## orthorhombic GaAl2N3 (gallium aluminum nitride) (Imm2), at 5 GPa
PBEsol+D3(BJ) results
average ε∞: 4.914
mean long-wavelength refractive index: 2.217
experimental value: GaAl2N3 (alloy, P63mc): refractive index 2.174 (film, in the basal plane, prism coupling at 632.8 nm)

## triclinic ZnZrPbO5 (zinc zirconium lead oxide) (P-1)
PBEsol results
remark: doubtful
average ε∞: 6.186
mean long-wavelength refractive index: 2.487

## monoclinic BaSrPdPtH8 (Cm)
PBEsol results
average ε∞: 5.533
mean long-wavelength refractive index: 2.352

## tetragonal Sr2ScO3H (I4mm)
LDA results
average ε∞: 4.186
mean long-wavelength refractive index: 2.046
optical birefringence (extraordinary minus ordinary): -0.017

## monoclinic CsRbAs2F8 (C2)
r2SCAN results
average ε∞: 2.123
mean long-wavelength refractive index: 1.457

## tetragonal silica (I-42d)
r2SCAN results
average ε∞: 2.151
mean long-wavelength refractive index: 1.466
optical birefringence (extraordinary minus ordinary): 0.003
experimental value: SiO2 (amorphous, fused silica glass): refractive index 1.458 (at 589 nm); SiO2 (quartz (amethyst), P3121): size of the birefringence 0.009 (single crystal); SiO2 (α-quartz, P3121): electronic permittivity 2.4

## tetragonal BaScGeF (P4/nmm), +2% biaxial strain in the (110) plane, other dimensions held
PBEsol results
remark: doubtful
average ε∞: 9.260
mean long-wavelength refractive index: 3.043

## BaScF5 (P4/mmm)
HLE16 results
average ε∞: 2.610
mean long-wavelength refractive index: 1.615
optical birefringence (extraordinary minus ordinary): -0.083

## Cd4ZnTe5 (Imm2)
PBEsol results
remark: doubtful
average ε∞: 9.090
orientation-averaged phonon thermal conductivity at room temperature: 4.418 W/mK
Tr(κL)/3 at room temperature with zero isotopic mass variance: 4.479 W/mK
mean long-wavelength refractive index: 3.015

## tetragonal B4P2AsSb (P-4m2)
PBEsol results
remark: doubtful
average ε∞: 10.36
mean long-wavelength refractive index: 3.218

## CaBi2S2O2 (Cm)
r2SCAN+D4 results
average ε∞: 5.850
mean long-wavelength refractive index: 2.419

## orthorhombic SrPtO3 (strontium platinum oxide) (Cmcm)
PBEsol results
remark: doubtful
average ε∞: 7.557
mean long-wavelength refractive index: 2.749